Simulation summary

| crystal | symmetry | system | method | result | experimental value |
|---|---|---|---|---|---|
| Mn2AlB2 MAB phase | Cmmm | - | DFT (r2SCAN) | lattice constant a 2.867 Å; lattice constant b 11.05 Å; lattice constant c 2.813 Å | a = 2.923, b = 11.07, c = 2.899 Å (powder X-ray diffraction, on the paper's own axes) |
| YRhAuAg | Pmmm | Pt substituting for Au, 1 in 8 | DFT (r2SCAN) | lattice constant a 3.988 Å; lattice constant b 4.092 Å; lattice constant c 4.420 Å; mean distance from the doped site to its 12 nearest neighbours 2.927 Å; change in volume per atom -0.656 % | - |